First-principles data

MACE-MPA-0 (machine-learned potential) run on MnFe2Co (R-3m) finished: arithmetic mean of the Voigt and Reuss shear moduli = 47.53 GPa, Hill Young's modulus E_H = 127.7 GPa, stiffness matrix element C11 = 256.9 GPa, stiffness matrix element C12 = 94.16 GPa, stiffness matrix element C13 = 50.59 GPa, stiffness matrix element C33 = 317.1 GPa
SevenNet-l3i5 (machine-learned potential) run on Pb₂ZnReO₆ (Fm3̄m, #225) finished: arithmetic mean of the Voigt and Reuss shear moduli = 35.93 GPa, Hill Young's modulus E_H = 98.70 GPa, stiffness matrix element C11 = 161.8 GPa, stiffness matrix element C12 = 114.0 GPa, stiffness matrix element C44 = 47.18 GPa, Poisson's ratio (Voigt–Reuss–Hill average) = 0.373
PET-MAD-S 1.6 (machine-learned potential) run on Si₅Sn (R32, #155) finished: arithmetic mean of the Voigt and Reuss shear moduli = 15.18 GPa, Hill Young's modulus E_H = 42.29 GPa, stiffness matrix element C11 = 75.82 GPa, stiffness matrix element C12 = 47.65 GPa, stiffness matrix element C13 = 80.54 GPa, stiffness matrix element C33 = 140.0 GPa
MACE-MPA-0 (machine-learned potential) run on copper thiogallate (CuGaS₂) (P6₃/mmc, #194) finished: arithmetic mean of the Voigt and Reuss shear moduli = 21.16 GPa, Hill Young's modulus E_H = 57.74 GPa, stiffness matrix element C11 = 90.32 GPa, stiffness matrix element C12 = 42.62 GPa, stiffness matrix element C13 = 43.56 GPa, stiffness matrix element C33 = 257.7 GPa
MACE-MPA-0+D3(BJ) (machine-learned potential) run on NbAs (I41md) finished: arithmetic mean of the Voigt and Reuss shear moduli = 107.0 GPa, Hill Young's modulus E_H = 279.0 GPa, stiffness matrix element C11 = 402.3 GPa, stiffness matrix element C12 = 205.6 GPa, stiffness matrix element C13 = 170.4 GPa, stiffness matrix element C33 = 281.3 GPa
SevenNet-l3i5 (machine-learned potential) run on Ba₃HfPb₂O₉ (P4/mmm, #123) finished: arithmetic mean of the Voigt and Reuss shear moduli = 71.03 GPa, Hill Young's modulus E_H = 177.4 GPa
MACE-MPA-0 (machine-learned potential) run on PdCuIn₄ (I422, #97) finished: arithmetic mean of the Voigt and Reuss shear moduli = 21.19 GPa, Hill Young's modulus E_H = 57.53 GPa, stiffness matrix element C11 = 101.5 GPa, stiffness matrix element C12 = 58.37 GPa, stiffness matrix element C13 = 49.07 GPa, stiffness matrix element C33 = 92.42 GPa
rigid-ion Morse (force field) run on Zn₂SnSiO₆ (R3, #146) finished: arithmetic mean of the Voigt and Reuss shear moduli = 67.83 GPa, Hill Young's modulus E_H = 178.2 GPa, stiffness matrix element C11 = 325.8 GPa, stiffness matrix element C12 = 140.7 GPa, stiffness matrix element C13 = 67.97 GPa, stiffness matrix element C33 = 256.1 GPa
PET-OMat-S (machine-learned potential) run on elemental erbium (Er) (Fm3̄m, #225) (remark: not the ground state) finished: arithmetic mean of the Voigt and Reuss shear moduli = 18.54 GPa, Hill Young's modulus E_H = 47.91 GPa, stiffness matrix element C11 = 51.63 GPa, stiffness matrix element C12 = 31.79 GPa, stiffness matrix element C44 = 28.14 GPa [measured: Er (P63/mmc): shear modulus = 28.2 GPa (single crystal, Hill average of measured single-crystal constants), Young's modulus = 73.3 GPa (low reliability)]
EAM (force field) run on CoCu₅ (P4/mmm, #123) finished: arithmetic mean of the Voigt and Reuss shear moduli = 51.85 GPa, Hill Young's modulus E_H = 137.7 GPa, stiffness matrix element C11 = 230.8 GPa, stiffness matrix element C12 = 61.41 GPa, stiffness matrix element C13 = 113.6 GPa, stiffness matrix element C33 = 161.0 GPa
DFT-LDA run on Si5CGe4 (Imm2) (remark: doubtful) finished: arithmetic mean of the Voigt and Reuss shear moduli = 71.09 GPa, Hill Young's modulus E_H = 172.0 GPa, Poisson's ratio (Voigt–Reuss–Hill average) = 0.210, empirical Vickers hardness estimate = 10.73 GPa, polycrystalline longitudinal sound velocity = 6.880 km s⁻¹, polycrystalline transverse sound velocity = 4.169 km s⁻¹
MACE-MPA-0 (machine-learned potential) run on antiperovskite Ca3PbO (Pm-3m) finished: arithmetic mean of the Voigt and Reuss shear moduli = 40.09 GPa, Hill Young's modulus E_H = 96.24 GPa, stiffness matrix element C11 = 94.77 GPa, stiffness matrix element C12 = 32.85 GPa, stiffness matrix element C44 = 47.67 GPa, Poisson's ratio (Voigt–Reuss–Hill average) = 0.200
r²SCAN+D3(BJ)-ATM run on rutile hafnium(IV) oxide finished: arithmetic mean of the Voigt and Reuss shear moduli = 108.7 GPa, Hill Young's modulus E_H = 281.8 GPa, stiffness matrix element C11 = 286.9 GPa, stiffness matrix element C12 = 203.7 GPa, stiffness matrix element C13 = 156.0 GPa [measured: HfO2 (P21/c): shear modulus = 109.2 GPa (powder, sonic resonance at room temperature); HfO2 (monoclinic, P21/c): Young's modulus = 240 GPa (298 K)]
DFT (PBEsol) run on lead(II) titanate (PbTiO₃) (Pm3̄m, #221), under 5 GPa pressure finished: arithmetic mean of the Voigt and Reuss shear moduli = 106.6 GPa, Hill Young's modulus E_H = 274.1 GPa, stiffness matrix element C11 = 357.2 GPa, stiffness matrix element C12 = 140.3 GPa, stiffness matrix element C44 = 105.4 GPa [measured: PbTiO3 (P4mm) at ambient pressure: Young's modulus = 81 GPa (298 K); PbTiO3 (cubic paraelectric, Pm-3m) at ambient pressure: C11 = 234 GPa (783 K), C44 = 62 GPa (783 K)]
PET-OMat-S (machine-learned potential) run on TaV₇N₈ (Fmm2, #42) finished: arithmetic mean of the Voigt and Reuss shear moduli = 248.8 GPa, Hill Young's modulus E_H = 602.7 GPa
DFT (PBEsol) run on sodium metabismuthate (NaBiO₃) (R3c, #161), constrained to the NaNbO₃ lattice finished: arithmetic mean of the Voigt and Reuss shear moduli = 57.30 GPa, Hill Young's modulus E_H = 153.3 GPa, stiffness matrix element C11 = 248.3 GPa, stiffness matrix element C12 = 124.5 GPa, stiffness matrix element C13 = 123.4 GPa
PET-OMat-S (machine-learned potential) run on GaAlP₂ (R3m, #160) finished: arithmetic mean of the Voigt and Reuss shear moduli = 48.60 GPa, Hill Young's modulus E_H = 120.8 GPa, stiffness matrix element C11 = 151.8 GPa, stiffness matrix element C12 = 46.36 GPa, stiffness matrix element C13 = 37.08 GPa, stiffness matrix element C33 = 160.8 GPa
PET-OMat-S (machine-learned potential) run on CuCo (P3̄m1, #164) finished: arithmetic mean of the Voigt and Reuss shear moduli = 66.82 GPa, Hill Young's modulus E_H = 176.6 GPa, stiffness matrix element C11 = 274.1 GPa, stiffness matrix element C12 = 135.8 GPa, stiffness matrix element C13 = 93.61 GPa, stiffness matrix element C33 = 292.1 GPa
Stillinger-Weber (force field) run on CdZnSSe (P3m1) finished: arithmetic mean of the Voigt and Reuss shear moduli = 35.10 GPa, Hill Young's modulus E_H = 90.00 GPa, stiffness matrix element C11 = 115.8 GPa, stiffness matrix element C12 = 48.40 GPa, stiffness matrix element C13 = 41.56 GPa, stiffness matrix element C33 = 125.1 GPa
MACE-MPA-0 (machine-learned potential) run on InN (F-43m) finished: arithmetic mean of the Voigt and Reuss shear moduli = 46.88 GPa, Hill Young's modulus E_H = 123.4 GPa, stiffness matrix element C11 = 147.2 GPa, stiffness matrix element C12 = 93.88 GPa, stiffness matrix element C44 = 68.39 GPa
PET-OMAD-S (machine-learned potential) run on Ga₂AlSbAs₂ (P3m1, #156) finished: arithmetic mean of the Voigt and Reuss shear moduli = 32.93 GPa, Hill Young's modulus E_H = 83.07 GPa, stiffness matrix element C11 = 107.3 GPa, stiffness matrix element C12 = 35.92 GPa, stiffness matrix element C13 = 29.16 GPa, stiffness matrix element C33 = 118.8 GPa
SevenNet-l3i5 (machine-learned potential) run on FeAsO₃ (R3m, #160) (remark: not the ground state) finished: arithmetic mean of the Voigt and Reuss shear moduli = 18.33 GPa, Hill Young's modulus E_H = 50.48 GPa, ω_max(Γ) of the simulation cell = 715.1 1/cm, Poisson's ratio (Voigt–Reuss–Hill average) = 0.377
PET-OMat-S (machine-learned potential) run on delta-tungsten mononitride finished: arithmetic mean of the Voigt and Reuss shear moduli = 136.8 GPa, Hill Young's modulus E_H = 365.7 GPa, energy relative to wurtzite = -29.89 meV atom⁻¹, Poisson's ratio (Voigt–Reuss–Hill average) = 0.337, polycrystalline longitudinal sound velocity = 5.922 km s⁻¹, polycrystalline transverse sound velocity = 2.938 km s⁻¹ [measured: WN (phase not stated): Young's modulus = 390 GPa (single crystal)]
SevenNet-l3i5 (machine-learned potential) run on Gd₂SeP (R3̄m, #166) finished: arithmetic mean of the Voigt and Reuss shear moduli = 41.17 GPa, Hill Young's modulus E_H = 103.0 GPa, Poisson's ratio (Voigt–Reuss–Hill average) = 0.251, polycrystalline longitudinal sound velocity = 4.148 km s⁻¹, polycrystalline transverse sound velocity = 2.390 km s⁻¹, Θ_D (elastic) = 272.2 K